With HSE, we obtain for cubic FeCo3 in #221 a magnetic moment of 2.12 μB per atom.
With HISS, we obtain for MnB in Cmcm (-0.8% biaxial strain in the (010) plane) a magnetic moment of 1.34 μB per atom. Experimentally, unstrained MnB (Cmcm) has a saturation moment per atom of 0.77 μB (10 K, vibrating-sample magnetometry).
With MS-B86bl, we obtain for rhombohedral RbFeF6 in #166 a magnetic moment of 0.38 μB per atom.
With BEEF-vdW, we obtain for cubic VO2 (vanadium(IV) oxide) in #225 a magnetic moment of 0.33 μB per atom.
With LDA, we obtain for tetragonal Rb2NiCl5 in #107 a magnetic moment of 0.12 μB per atom.
With GAM, we obtain for C10H12Cl2CuN4O2 in P-1 a magnetic moment of 0.03 μB per atom.
With WC, we obtain for cubic EuRh2 in #227 (-3.6% biaxial strain in the (001) plane) a magnetic moment of 2.10 μB per atom.
Calculations on tetragonal Fe5Pt4Co in #123 with OFR2 yield a magnetic moment of 1.81 μB per atom.
Calculations on trigonal V2Pt2Se5Te3 in #156 (spins ferromagnetic) with mBEEF yield a magnetic moment of 0.24 μB per atom.
With GAM, we obtain for tetragonal YMnCoGe2 in #119 a magnetic moment of 0.91 μB per atom.
With r²SCAN, we obtain for tetragonal TaRhCoCd in #119 (on the lattice of TaRhCoZn) a magnetic moment of 0.00 μB per atom.
With r²SCAN+SOC, we obtain for tetragonal NpAsTe in #129 (+1% uniaxial strain along [001]) a magnetic moment of 1.14 μB per atom.